Simulation summary

HSEsol run on Mo₂Al (P3̄m1) finished: theoretical electronic band gap = 0.0 eV
r²SCAN50 run on chalcopyrite BeSiAs₂ (I4̄2d) finished: theoretical electronic band gap = 3.7 eV
MS1 run on NbRu2Al (Fm-3m), +1.5% uniaxial strain along [111], other dimensions held finished: D(E) averaged from about 0.2 eV below to about 0.2 eV above EF = 0.036 states/eV per atom, elastic strain energy = 3.976 meV/atom, uniaxial stress (+ tensile, − compressive) = 6.165 GPa
r2SCAN run on Sr₆AlFeO₂ (Fm3̄m), -1.5% [111] uniaxial strain (remark: doubtful) finished: volume per atom = 27 A^3/atom
HSE06 run on MgTiCu₄ (Cmmm) (remark: without LO-TO splitting) finished: highest phonon wavenumber at q = 0 (without LO–TO splitting) = 304 cm^-1
LDA run on CuCrO₂ (Cmcm), 1.5 GPa finished: magnetic moment = 0.0 μB per atom
B3LYP run on NaYRuH₆ (F4̄3m), -1.6% biaxial strain parallel to (111) finished: theoretical minimum direct energy gap = 4.432 eV
OFR2 run on Ta₂VN₃ (Amm2) finished: theoretical electronic band gap = 0.0 eV
r²SCAN+rVV10 run on Y₂Ti₃MnAl₄C₂ (Fmmm) (remark: not the ground state) finished: volume per atom = 17 A^3/atom
HSE06 run on YP₅ (P2₁/m), +0.8% [010] uniaxial strain finished: theoretical minimum direct energy gap = 1.348 eV, elastic strain energy = 0.658 meV/atom, uniaxial stress (+ tensile, − compressive) = 1.304 GPa
r2SCAN run on InSb (P2₁/m) (remark: doubtful) finished: volume per atom = 28 A^3/atom; vs experiment: InSb (F-43m): volume = 33.98 Å³/atom (diffraction)
PBEsol run on Ba₄SeTe₃ (Cmmm), -0.8% biaxial strain parallel to (001) finished: total (electronic + ionic) dielectric constant = 13
PBEsol run on HfRuIr₆ (P4/mmm) finished: D(E) averaged from about 0.2 eV below to about 0.2 eV above EF = 0.793 states/eV per atom, G_VRH = 202.4 GPa, Young's modulus (Voigt–Reuss–Hill average) = 504.8 GPa, elastic stiffness coefficient c11 = 607.2 GPa, elastic stiffness coefficient c12 = 143.0 GPa, elastic stiffness coefficient c13 = 237.9 GPa
HSE06+D3 run on SiF₄ (I4̄3m), 4 GPa finished: volume per atom = 13 A^3/atom; vs experiment: SiF4 (I-43m) at ambient pressure: volume = 15.83 Å³/atom (diffraction)
r2SCAN run on Ca2La4Hf2ON (I4/mmm) finished: D(E) averaged from about 0.2 eV below to about 0.2 eV above EF = 1.204 states/eV per atom
PET-OMat-S (machine-learned potential) run on NiAs-type BaO (P6₃/mmc), -2.4% [11̄00] uniaxial strain (remark: without LO-TO splitting) finished: highest phonon wavenumber at q = 0 (without LO–TO splitting) = 414 cm^-1; vs experiment: unstrained BaO (Fm-3m): highest zone-centre phonon = 146 cm⁻¹ (infrared TO mode)
HSE06 run on ZrTi2B2 (I4/mmm) finished: D(E) averaged from about 0.2 eV below to about 0.2 eV above EF = 0.699 states/eV per atom
PET-MAD-S 1.6 (machine-learned potential) run on AgIn2PSe2 (I-4m2), +1% biaxial strain in the (001) plane finished: minimum optical phonon frequency ω_min at the Γ point (imaginary modes negative) = 31.71 cm^-1
HSE06 run on MgIn₂Se₄ (P4̄2m) finished: minimum optical phonon frequency ω_min at the Γ point (imaginary modes negative) = 57.69 cm^-1
WC run on Cr4N (Cmmm) finished: D(E) averaged from about 0.2 eV below to about 0.2 eV above EF = 1.057 states/eV per atom
GAM run on Ga₂SnTe (I4̄2d) finished: volume per atom = 34 A^3/atom
MACE-MPA-0 (machine-learned potential) run on Mg2PbGeAs4 (I-4) finished: G_VRH = 12.80 GPa, Young's modulus (Voigt–Reuss–Hill average) = 35.19 GPa, elastic stiffness coefficient c11 = 58.37 GPa, elastic stiffness coefficient c12 = 41.58 GPa, elastic stiffness coefficient c13 = 40.67 GPa, elastic stiffness coefficient c33 = 58.00 GPa
r2SCAN run on ZrSi₄C₂Ge₃ (Imm2) finished: volume per atom = 17 A^3/atom
r2SCAN run on InGaAl₃Sb₅ (R3m) finished: minimum optical phonon frequency ω_min at the Γ point (imaginary modes negative) = 32.04 cm^-1, Tr(κL)/3 at room temperature = 18.87 W/(m K), κph(300 K) perpendicular to the c axis = 22.55 W/(m K), directionally averaged lattice thermal conductivity at room temperature without isotope scattering = 19.25 W/(m K)